FeSn4 in Cmme, No. 67; r2SCAN; formation energy: 0.24 eV/atom
Hf2SiAsTe2 in P-4m2, No. 115; r2SCAN+D4; G-modulus: 33 GPa; Young modulus: 80 GPa
yttrium vanadate in I41/amd, No. 141; HSE06; static εr: 11.5 [observed: static permittivity = 9.9 (polycrystal, microwave dielectric measurement)]
TaGe2 in P6222, (0001) surface; r2SCAN; specific surface energy: 1.85 J m⁻²
Mn6Co5Ga in P3m1, (11-21) surface; r2SCAN; specific surface energy: 2.22 J m⁻²
InAlO3 in P63/mmc, No. 194; HSE06; calculated Eg: 4.06 eV
MgNiMnO4 in P4122, No. 91; r2SCAN+U; magnetic moment: 0.14 Bohr magnetons per atom
CeIn2Bi in P4/mmm, (212) surface; r2SCAN; specific surface energy: 0.62 J m⁻²
In11TiW12O48 in Cmmm, No. 65; HSE06; calculated Eg: 1.43 eV
MnFeAl4 in P4/mmm, No. 123; r2SCAN; current spin polarization (I_maj − I_min)/(I_maj + I_min): 0.00 %; minimum plasma frequency over all directions: 0.50 eV; largest principal value of the plasma frequency tensor: 3.12 eV; resistivity–mean free path product: 32.1 10⁻¹⁶ Ω m²; ρλ along the best axis: 21.8 10⁻¹⁶ Ω m²; highest ρλ among the transport axes: 580.4 10⁻¹⁶ Ω m²
La8Ir24Ga15As in Cmm2, (111) surface; r2SCAN; specific surface energy: 1.68 J m⁻²
Tm3AsS2 in Immm; r2SCAN; bulk modulus K: 101 GPa
LaAl12 in I4/mmm, (101) surface; r2SCAN; specific surface energy: 0.94 J m⁻²
AgRhS2 in R3m, No. 160; r2SCAN; G-modulus: 28 GPa; Young modulus: 77 GPa
A15 Ti3Ir, (111) facet; RPBE; *OH adsorption energy ΔE from RPBE: -2.36 eV; energy of chlorine adsorption with the revised Perdew–Burke–Ernzerhof (RPBE) functional: -2.86 eV; RPBE adsorption energy of Cl relative to that of OH: -0.50 eV
Be31FeO32 in Fmm2; a learned potential, harmonic, on a structure that the potential relaxed and DFT didn't; lowest zone-center optical phonon frequency (MLIP, imaginary shown as negative): 121 cm⁻¹; highest Γ-point phonon frequency without LO-TO splitting (machine-learning potential): 1054 cm⁻¹; phonon ω_min over cell-doubling q (ML potential, < 0 if imaginary): 105 cm⁻¹; imaginary soft-mode frequency from an ML potential (most negative value, 0 if none): 0 cm⁻¹; highest phonon frequency from a machine-learned interatomic potential: 1141 cm⁻¹; ⟨ωph⟩ (ML potential): 619 cm⁻¹
AgZn2AlSe4 in I-4, No. 82; r2SCAN+rVV10; formation energy: -0.75 eV/atom
CuSbS in Pnma, neutral Sb vacancy; r2SCAN+rVV10; M_tot(with vacancy) − M_tot(pristine): 0.00 Bohr magnetons
Ag2GeS3 in Cmc21, No. 36; r2SCAN; density: 4.75 g/cm^3; energy relative to competing phases: 5 meV atom⁻¹; cohesive energy of the solid: 3.36 eV/atom [observed: density = 4.82 g/cm³ (orthorhombic, experimental)]
Zr32C31 in Pm-3m, No. 221; r2SCAN; calculated Eg: 0.00 eV
Ti2MoSi6 in C222, No. 21; r2SCAN; formation energy: -0.51 eV/atom
ZrTa3C4 in I4/mmm, (100) surface; the study of adsorption in BEEF-vdW (on RPBE's structures); Bayesian error estimate σ for the adsorption energy of hydrogen (BEEF-vdW): 0.21 eV
Cu2SiTeS2 in Imm2, No. 44; HSE06; calculated Eg: 1.54 eV
In2SbP in P-4m2; r2SCAN+rVV10; elongation of the Wulff shape: 1; Wulff shape flatness: 1.01; proportion of the equilibrium particle surface occupied by the dominant facet type: 65 %; weighted surface energy γ̄ (Wulff shape): 0.62 J m⁻²; E_f of a 5 nm nanoparticle: -0.075 eV/atom; equilibrium crystal shape (ECS) sphericity Ψ: 0.92
Ag8Cd16AuAl7O32 in C2, No. 5; r2SCAN; formation energy: -1.47 eV/atom
AgAuZn2 in Fm-3m, (221) surface; r2SCAN; electron work function: 4.28 eV
Ti2TcCo in Fm-3m, (210) surface; r2SCAN; electron work function: 3.96 eV
Ta3W2Mo4 in P-3m1, No. 164; r2SCAN+rVV10; surface energy for the energetically favored orientation and termination: 3.37 J m⁻²; Φ (lowest-energy face, lowest-energy termination): 4.79 eV
Y3Mg2Os in Cmmm, No. 65; r2SCAN; cell volume per atom: 24.9 Å3/atom
V7In in I4/mmm, No. 139; r2SCAN; elongation of the Wulff shape: 1; Wulff shape flatness: 1.11; proportion of the equilibrium particle surface occupied by the dominant facet type: 20 %; weighted surface energy γ̄ (Wulff shape): 2.13 J m⁻²; E_f of a 5 nm nanoparticle: 0.235 eV/atom; equilibrium crystal shape (ECS) sphericity Ψ: 0.95
BaZn2O3 in Immm; a fit to the RPA's screening (on r2SCAN's bands); screening wave vector: 1.43 Å⁻¹
Zr5Sb3O in P63/mcm, No. 193, (11-22) facet; r2SCAN; specific surface energy: 0.96 J m⁻²